YHO2 (space group Pnma, No. 62) | GGA-PBEsol (remark: doubtful: it includes the strain energy of another functional's geometry) | E_form: -2.72 eV atom⁻¹
PbGeO2 (space group Cm, No. 8) | RPBE (remark: doubtful: it includes the strain energy of another functional's geometry) | E_form: -0.88 eV atom⁻¹
baddeleyite-type TiO2 (space group P21/c) | MACE-MPA-0 (machine-learned potential) | E_form: -3.13 eV atom⁻¹; vs experiment: TiO2 (phase not stated): formation enthalpy -939.7 kJ/mol (298.15 K)
VHfZrNbO8 (space group I-4, No. 82) | AM05 (remark: doubtful: it includes the strain energy of another functional's geometry) | E_form: -2.88 eV atom⁻¹
CsTiSSe (space group Pmm2) | SevenNet-0 (machine-learned potential) | E_form: -1.16 eV atom⁻¹
InGaO3 (space group I4/mcm, No. 140) | GGA-PBEsol | E_form: -1.56 eV atom⁻¹
V5Si2C (space group I4/mcm, No. 140) | GGA-PBE | E_form: -0.44 eV atom⁻¹
TiPt2CoSi4 (space group Pm) | PET-OMat-S (machine-learned potential) | E_form: -0.53 eV atom⁻¹
SnWSe4 (space group P2/m, No. 10) | DFT-LDA (remark: doubtful: it includes the strain energy of another functional's geometry) | E_form: -0.27 eV atom⁻¹
PtNiAs (space group P4/nmm, No. 129) | GGA-PBEsol | E_form: -0.20 eV atom⁻¹
ZnCdPb4O6 (space group Cm) | RPBE (remark: doubtful: it includes the strain energy of another functional's geometry) | E_form: -0.94 eV atom⁻¹
CrMnCl3Br3 (space group R3, No. 146) | MACE-MPA-0 (machine-learned potential) (remark: doubtful: it includes the strain energy of another functional's geometry) | E_form: -1.03 eV atom⁻¹
ordered Ni2Ti0.5Zr0.5Si2 (space group Cmmm, No. 65) | GGA-PBEsol | E_form: -0.80 eV atom⁻¹
ordered Na0.5Li0.5TaO3 (space group Amm2, No. 38) | GGA-PBEsol (remark: doubtful: it includes the strain energy of another functional's geometry) | E_form: -2.68 eV atom⁻¹
ordered PtNi3Ge0.5Si3.5 (space group Pm, No. 6) | GGA-PBE | E_form: -0.51 eV atom⁻¹
Ba2ZrPbO6 (space group P4/mmm, No. 123) | GGA-PBE (remark: doubtful: it includes the strain energy of another functional's geometry) | E_form: -2.49 eV atom⁻¹
WAsI (space group P-6m2, No. 187) | GGA-PBE (remark: doubtful: it includes the strain energy of another functional's geometry) | E_form: 0.52 eV atom⁻¹
ordered Mg0.2Zn0.8O (space group R3m, No. 160) | r²SCAN (remark: doubtful: it includes the strain energy of another functional's geometry) | E_form: -1.90 eV atom⁻¹
h-BN (space group P63/mmc) | DFT-LDA | E_form: -1.55 eV atom⁻¹; vs experiment: formation enthalpy -250 kJ/mol (298 K, NIST-JANAF thermochemical tables)
CaSnZnO3 (space group P4mm, No. 99) | DFT-LDA | E_form: -1.82 eV atom⁻¹
HfZrSe4 (space group P21/m) | DFT-LDA (remark: doubtful: it includes the strain energy of another functional's geometry) | E_form: -1.30 eV atom⁻¹
Ti2PtPdSi4 (space group Pm, No. 6) | GGA-PBE | E_form: -0.49 eV atom⁻¹
SbScAl2O6 (space group R3) | r²SCAN (remark: doubtful: it includes the strain energy of another functional's geometry) | E_form: -2.87 eV atom⁻¹
Gd2Co5Si8 (space group P-3m1) | PBE+U | E_form: -0.62 eV atom⁻¹
Cd2HgSeTe2 (space group I-4m2, No. 119) | GGA-PBEsol | E_form: -0.34 eV atom⁻¹
Ba3Fe2TiO8 (space group Ama2) | PBE+U | E_form: -2.76 eV atom⁻¹
BaScGeH (space group P-6m2, No. 187) | r²SCAN | E_form: -0.67 eV atom⁻¹
Cd4Sb2Se (space group P-6m2, No. 187) | PET-OMAD-S (machine-learned potential) | E_form: -0.02 eV atom⁻¹
Ca2PbF6 (space group P-3m1, No. 164) | GGA-PBE | E_form: -3.40 eV atom⁻¹
BaSiCO (space group P3m1) | GGA-PBEsol | E_form: 0.16 eV atom⁻¹
theta-dinickel silicide | rev-vdW-DF2 (remark: doubtful: it includes the strain energy of another functional's geometry) | E_form: -0.50 eV atom⁻¹; vs experiment: Ni2Si (orthorhombic, Pnma): formation enthalpy -34.1 kcal/mol (298 K)
Sr3Si2P4 (space group C2/c) | GGA-PBEsol | E_form: -0.90 eV atom⁻¹